Calculated properties

Crystal, Space group, System, Method, Remark, Result, experiment
tetragonal ordered Si₀.₅Ge₀.₂₅Sn₀.₂₅, P4̄m2, under uniaxial strain of -2% in the [001] direction, GW (G₀W₀@PBE), -, computed smallest direct gap 0.523 eV, -
monoclinic Hg₂Cd₂STe₃, Pm, -, DFT (PBEsol), doubtful, shear modulus (Hill average) 13.91 GPa; Young's modulus (Hill average) 37.82 GPa; Poisson's ratio (Hill average) 0.359; longitudinal speed of sound in a polycrystal 3.058 km/s; transverse speed of sound in a polycrystal 1.434 km/s; elastic Debye temperature 151.5 K, -
tetragonal strontium titanium trioxide, P4mm, biaxially strained by +1.6% in the (001) plane, DFT (PBEsol), -, "energy relative to the unstrained cell 6.684 meV/atom; mean in-plane stress, positive in tension 5.560 GPa", -
LaRhGe3, I4mm, -2.4% biaxial strain in the (110) plane, r2SCAN meta-GGA, -, strain normal to the (110) plane 2.227 %, -
hexagonal WTaTe₄, P6̄m2, biaxially strained by -3% in the (0001) plane, r2SCAN meta-GGA, -, computed band gap 0.00 eV, -
trigonal Mn₂K₂Si₂O₇, P3̄1m, -, PBE+U, -, lattice constant a 5.277 Å; lattice constant c 6.780 Å, -
hexagonal BiGaMn₆, P6̄m2, -, DFT-LDA, doubtful, formation energy 0.30 eV/atom, -
trigonal AlBP₂, P3m1, "biaxially strained by +2% in the (0001) plane, cell otherwise fixed", HSE06@PBE, -, computed band gap 1.45 eV, -
monoclinic Ga₃SeS₂, C2/m, biaxially strained by +1.6% in the (010) plane, PBE+D3(BJ), -, computed band gap 1.19 eV, -
tetragonal GaTiLa₂O₆, P4/mmm, -, DFT (PBE), -, density of states within about 0.2 eV of the Fermi level 0.283 states/eV per atom; spin polarisation near the Fermi level 45.97 %; largest spin moment on one atom 0.486 μB, -
rutile hafnium(IV) oxide, P4₂/mnm, biaxially strained by +3.6% in the (001) plane, DFT (PBE), -, volume 13.4 Å³/atom, unstrained HfO2 (P21/c): volume = 11.53 Å³/atom (diffraction)
trigonal AlGaInSb₃, P3m1, -, PET-OMat-S (machine-learned potential), -, bulk modulus 42 GPa, -
orthorhombic calcium dibromide, -, under uniaxial strain of -0.5% in the [010] direction, DFT (PBE), -, volume 33.6 Å³/atom, unstrained CaBr2 (Pnnm): volume = 32.74 Å³/atom (diffraction)
orthorhombic Ti₃SiO₈, Cmmm, -, revPBE, -, computed smallest direct gap 1.581 eV, -
rock-salt PbTe, Fm-3m, -1% biaxial strain in the (110) plane, DFT (PBE), without LO-TO splitting, highest zone-center phonon 41 cm-1, "unstrained PbTe (rock salt, Fm-3m): highest zone-centre phonon = 18 cm⁻¹ (5 K, optical spectroscopy)"
cubic zirconium oxide sulfide, -, biaxially strained by +2.25% in the (001) plane, DFT (PBEsol), -, "hole mass (harmonic mean over directions) 0.654 m_e; energy relative to the unstrained cell 9.476 meV/atom; mean in-plane stress, positive in tension 4.518 GPa", -
tetragonal Ga₂InP₃, I4̄m2, -, PET-OMat-S (machine-learned potential), -, elastic constant C44 52.54 GPa; Poisson's ratio (Hill average) 0.256; Vickers hardness (empirical estimate) 6.108 GPa; longitudinal speed of sound in a polycrystal 5.391 km/s; transverse speed of sound in a polycrystal 3.087 km/s; elastic Debye temperature 360.9 K, -
trigonal Ge₂Ga₂Te₅, P3̄m1, -, DFT (PBE), doubtful, density of states within about 0.2 eV of the Fermi level 0.350 states/eV per atom, -
Ti2SSe3, P3m1, -, PBE+D3(BJ), -, density of states within about 0.2 eV of the Fermi level 0.294 states/eV per atom; shear modulus (Hill average) 31.60 GPa; Young's modulus (Hill average) 76.26 GPa; elastic constant C11 124.5 GPa; elastic constant C12 26.97 GPa; elastic constant C13 15.33 GPa, -
FeB-type manganese monoboride, Pnma, P = 3 GPa, DFT-LDA, -, magnetic moment 0.93 μB/atom, MnB (Pnma) at ambient pressure: saturation moment per atom = 0.96 μB (extrapolated to 0 K)
hexagonal ReWSe₄, P6̄m2, P = 0.5 GPa, PBE+D3(BJ), -, volume 19.4 Å³/atom, -
tetragonal SnPbO₂, P4/nmm, biaxially strained by +1.6% in the (001) plane, HSE06@PBE, -, computed smallest direct gap 2.530 eV, -
Ga2ScB3N6, P3m1, -, PET-OMAD-S (machine-learned potential), -, volume 8.9 Å³/atom, -
hexagonal ReBeN₂, P6₃/mmc, -, DFT (PBEsol), -, density of states within about 0.2 eV of the Fermi level 0.507 states/eV per atom, -
ZrTiO4, P2/c, "+2.4% biaxial strain in the (001) plane, other dimensions held", DFT (PBEsol), -, "energy relative to the unstrained cell 19.37 meV/atom; mean in-plane stress, positive in tension 9.941 GPa", -
hexagonal close-packed iridium, -, biaxially strained by +1.5% in the (112̄0) plane, DFT (PBE), -, lattice constant a 2.772 Å; lattice constant c 4.512 Å; density 21.52 g/cm³; mean distance to the nearest neighbour 2.721 Å; shortest distance from Ir to its first shell of neighbours 2.721 Å; longest distance from Ir to its first shell of neighbours 2.772 Å, "unstrained Ir (fcc, Fm-3m): density = 22.4 g/cm³ (293 K)"
rock-salt AlAs, Fm-3m, -, DFT (PBEsol), -, lattice constant a 5.256 Å; density 4.661 g/cm³; mean distance to the nearest neighbour 2.628 Å, "AlAs (cubic, F-43m): density = 3.76 g/cm³ (300 K)"
Zn6GaBi, R-3m, on the lattice of Cd6GaBi, rev-vdW-DF2, -, density of states within about 0.2 eV of the Fermi level 0.456 states/eV per atom, -
monoclinic Sn₄S₂TeSe, Pm, P = 1.5 GPa, HSE06 hybrid DFT, -, computed smallest direct gap 0.987 eV, -
cadmium dichloride, -, two-dimensional structure, DFT (PBE), -, mean distance to the nearest neighbour 2.670 Å; height between the outermost atoms 2.876 Å; lattice constant a 3.896 Å; mean distance from the Cl site to its 3 nearest neighbours 2.670 Å, -
hexagonal yttrium monotelluride, P6̄m2, -, SCAN, -, density of states within about 0.2 eV of the Fermi level 1.291 states/eV per atom; mean Fermi velocity 2.838 10⁵ m/s, -
tetragonal TiZrHf₂O₈, P4̄2m, -, HSE03, -, computed band gap 4.91 eV, -